Calculated properties

Crystal & Space group & Case & Method & Remark & Result & lab value \\
\hline
Ni1 Pt7 & Fm-3m & - & DFT-r2SCAN & doubtful & heat of formation -0.05 eV/atom & - \\
TiPt & R-3m & - & DFT-r2SCAN & - & mean atomic volume 15.8 Å^3/atom & TiPt (Pm-3m): volume = 16.26 Å³/atom (diffraction) \\
P1 Sb1 Zr2 & P6$_{3}$/mmc & - & N12 & - & N(E) within ~0.2 eV of E$_{F}$ 0.233 states/eV per atom & - \\
MgBe3S3Se & Pmm2 & - & DFT-PBEsol & - & transverse sound velocity v$_{t}$ of the polycrystalline aggregate 3.819 km s⁻¹; elastic-constant Debye temperature T$_{D}$ 495.5 K & - \\
Ba2Au5BiSb2 & P-4m2 & - & DFT-PBEsol & - & heat of formation -0.42 eV/atom & - \\
hexagonal TaSi$_{2}$ & - & ε$_{biax}$ = +1.5% in the (0001) plane, all other strains zero & DFT-r2SCAN & - & N(E) within ~0.2 eV of E$_{F}$ 0.322 states/eV per atom; elastic strain energy 8.943 meV/atom; average in-plane stress (tensile positive) 6.417 GPa & - \\
Ba3 In4 O9 & R32 & - & DFT-PBEsol & - & calculated smallest direct gap 1.746 eV & - \\
TiCr2 & Fd-3m & at 12 GPa & DFT-r2SCAN & - & lattice parameter a 6.694 Å; ρ 6.725 g/cc; mean nearest-neighbour distance 2.503 Å; minimum distance from Ti to its nearest neighbors 2.775 Å; largest Ti–ligand distance in the first coordination shell 2.899 Å; relative volume change -4.926 % & TiCr2 (C15 Cu2Mg type, Fd-3m) at ambient pressure: a = 6.943 Å (low-temperature phase) \\
ScAgP2Se6 & P-31c & - & HSE06+D3(BJ) & - & calculated band gap E$_{g}$ 2.42 eV & - \\
C1 Hf2 N4 & P-3m1 & ε$_{biax}$ = +3% in the (0001) plane, all other strains zero & DFT-PBEsol & - & calculated smallest direct gap 2.400 eV & - \\
As3 Be2 Bi1 Si2 & C2 & - & SevenNet-l3i5 (machine-learned potential) & - & B$_{0}$ 61 GPa & - \\
B2 AgSc & - & - & DFT-r2SCAN & - & N(E) within ~0.2 eV of E$_{F}$ 0.705 states/eV per atom; mean Fermi speed 5.283 10⁵ m/s & - \\